Crystal; Symmetry; experiment; Theory; Volume per atom [Å^3/atom]
tetragonal Mo2B; I4/mcm; volume 12.15 Å³/atom (diffraction); DFT (r2SCAN); 12
La2Nb2N5; C2/m; -; DFT (r2SCAN); 15
Au2AlSn; R-3m; -; DFT (r2SCAN); 20
Rb2K2OAt2; I4/mmm; -; r²SCAN+rVV10; 37
CaY2Pd4Ga2; C2/m; -; DFT (r2SCAN); 21
Rb2SrThS4; P2/m; -; r²SCAN+rVV10; 30
AmZnPO; R-3m; -; DFT (r2SCAN); 17
C14H19N3O3; P-1; -; r²SCAN+rVV10; 9